Simulation summary

[PET-OMAD-S (machine-learned potential)] wurtzite magnesia: cell volume per atom = 11.9 Å³ per atom; vs measured: MgO (Fm-3m): volume 9.35 Å³/atom (300 K, diffraction)
[GGA-PBEsol] ordered CdW0.5Mo0.5O4 (space group P2, no. 3), +1.2% [001] uniaxial strain: strain energy per atom = 0.676 meV/atom, uniaxial stress (+ tensile, − compressive) = 1.767 GPa
[PBE0@PBE] Mg2ZnO3 (space group I4/mmm, no. 139), -0.8% [100] uniaxial strain: computed lowest direct bandgap = 5.782 eV
[GGA-PBE] Ta2VNbO10 (space group Amm2, no. 38), 20 GPa: distance from Ta to its farthest first-shell neighbor = 1.982 Å, ΔV/V = -18.06 %
[GFN1-xTB (tight binding)] ordered GaP0.25As0.5Sb0.25 (space group Amm2, no. 38), ε = +2% along [010], all other strain components zero: strain energy per atom = 3.133 meV/atom, uniaxial stress (+ tensile, − compressive) = 1.978 GPa
[PET-OMAD-S (machine-learned potential)] YScAlN3 (space group P3m1): lowest optical phonon frequency at Γ (imaginary shown as negative) = 142.8 cm^-1
[GGA-PBE] WMoCuAl5 (space group P4/mmm, no. 123), +1.6% (001) biaxial strain: a-axis lattice constant = 3.835 Å, length of lattice vector c = 8.229 Å, crystal density = 6.562 g/cm³, average nearest-neighbor distance = 2.712 Å, minimum distance from W to its nearest neighbors = 2.712 Å, distance from W to its farthest first-shell neighbor = 2.743 Å
[PBEsol+U] BaSnTi2O6 (space group Pmm2, no. 25): hole effective mass mh* harmonically averaged over directions = 0.647 m0
[SevenNet-0 (machine-learned potential)] Ru6Ir (space group P-3m1, no. 164), -0.8% (10-10) biaxial strain: strain energy per atom = 1.005 meV/atom, mean in-plane stress σ∥ (positive = tensile) = -1.498 GPa
[GGA-PBEsol] Fe3In2 (space group R-3m, no. 166), +0.5% (0001) biaxial strain: magnetic moment = 1.17 Bohr magnetons per atom
[PBE+U] LiPtCoF6 (space group Cc): magnetic moment = 0.00 Bohr magnetons per atom
[PET-MAD-S 1.6 (machine-learned potential)] MgZn3O4 (space group P3m1), +2% uniaxial strain along [0001]: strain energy per atom = 2.105 meV/atom, uniaxial stress (+ tensile, − compressive) = 2.924 GPa
[GGA-PBEsol] CdHg2Se3 (space group C222, no. 21): cell volume per atom = 29.3 Å³ per atom
[GGA-PBE] GaAlSbBi (space group P3m1), -1.5% biaxial strain in the (0001) plane: εzz (z normal to the (0001) plane) = 0.624 %
[GGA-PBEsol] Mo3Ag (space group Pm-3n) (remark: doubtful: it includes the strain energy of another functional's geometry): formation enthalpy = 0.36 eV/atom
[PET-OMat-S (machine-learned potential)] WZ aluminum arsenide, +3.6% (10-10) biaxial strain: strain energy per atom = 25.89 meV/atom, mean in-plane stress σ∥ (positive = tensile) = 4.590 GPa
[LDA] Nb4VN5 (space group R-3m, no. 166): formation enthalpy = -1.40 eV/atom
[LDA] NbW3SSe7 (space group P3m1) (remark: doubtful): mean density of states in a window of roughly ±0.4 eV centred on EF = 0.216 states/eV per atom
[HSE06@PBE] Zn8S7Se (space group P3m1): computed Eg = 2.74 eV
[GGA-PBE] Cu2MnHfS4 (space group I-42m, no. 121) (remark: not the ground state): formation enthalpy = -0.78 eV/atom
[LDA] Zr2TiGeO8 (space group Cm, no. 8), 10 GPa: computed Eg = 3.29 eV
[GGA-PBEsol] Pd3Sb (space group I-4, no. 82): mean density of states in a window of roughly ±0.4 eV centred on EF = 0.384 states/eV per atom
[LAK] Sn2CSi (space group P-4m2, no. 115): mean density of states in a window of roughly ±0.2 eV centred on EF = 0.039 states/eV per atom
[LDA] BaHfTi2O7 (space group Imma, no. 74): formation enthalpy = -3.39 eV/atom
[rigid-ion Morse (force field)] Zr2TiSiO8 (space group I-4m2): elastic constant C44 = 57.32 GPa, isotropic Poisson ratio (VRH) = 0.339, polycrystalline longitudinal elastic wave velocity vl = 8.630 km/s, polycrystalline shear wave velocity = 4.256 km/s, Debye temperature from elastic wave velocities = 627.7 K
[LDA] Ni6GeSi5 (space group Pmm2, no. 25) (remark: doubtful: it includes the strain energy of another functional's geometry): formation enthalpy = -0.42 eV/atom
[GGA-PBEsol] chromium antimonide (space group F-43m, no. 216), 10 GPa: magnetic moment = 1.50 Bohr magnetons per atom
[SCAN] LaFeLu2O6 (space group Amm2): largest atomic spin magnetic moment = 4.030 Bohr magnetons
[mBJ] AlH3 (space group Pnnm), +2% uniaxial strain along [100]: computed lowest direct bandgap = 5.243 eV; vs measured: unstrained AlH3 (R-3c): optical gap 3.72 eV (powder, UV-vis diffuse reflectance absorption edge)
[GGA-PBE] HfZr3C4 (space group C2/m), +3% biaxial strain in the (010) plane, other dimensions held: mean density of states in a window of roughly ±0.2 eV centred on EF = 0.153 states/eV per atom, strain energy per atom = 37.60 meV/atom, mean in-plane stress σ∥ (positive = tensile) = 14.67 GPa
[GGA-PBE] PdCo3Ge2Si2 (space group Pm, no. 6): cell volume per atom = 13.3 Å³ per atom
[r²SCAN] V3Te4 (space group C2/m, no. 12): magnetic moment = 0.96 Bohr magnetons per atom